First-principles data

| Formula | Space group | System | Method | Remark | Result | measured |
|---|---|---|---|---|---|---|
| SrZnO$_{2}$ | Pna2$_{1}$ | (010) surface plane, t$_{film}$ = 10.8 Å | hybrid DFT (HSE06) | - | theoretical smallest direct gap 3.490 eV | SrZnO2 (Pnma): band gap 3.95 eV (nanostructure, optical absorption edge) |
| GeBiTe$_{3}$ | P$\bar{3}$1m | two-dimensional crystal, 1-layer-thick film | HSE06+D3(BJ) | - | theoretical smallest direct gap 2.027 eV; hole mass (harmonic mean over directions) 0.630 m_e | - |
| GeO | - | two-dimensional crystal | HISS | - | theoretical widest gap near the Fermi level 4.158 eV; theoretical gap between filled and empty levels 4.158 eV | - |
| CuH$_{3}$NCl | I2$_{1}$3 | neutral N-on-Cl antisite, 48 atoms/cell | DD-r²SCANH | - | theoretical gap between filled and empty levels 3.922 eV; net spin moment of the cell 2 μB; largest spin moment on one atom 1.161 μB | - |
| ZrWCoSi$_{2}$ | I$\bar{4}$m2 | - | DFT-PBEsol | - | bulk modulus 192 GPa | - |
| Cu2HgSnSe2S2 | Fmm2 | - | MACE-MPA-0 (machine-learned potential) | - | volume 24 Å³ per atom | - |
| Ru$_{3}$Co$_{3}$Ni$_{2}$ | Pmm2 | - | DFT (r2SCAN) | - | net moment 0.9 μB per atom | - |
| AgCuO$_{2}$ | P2$_{1}$/c | (001) surface plane, t$_{film}$ = 7.2 Å | PBEsol+D3 | doubtful: it includes the strain energy of another functional's geometry | surface energy 1.4 J/m² | - |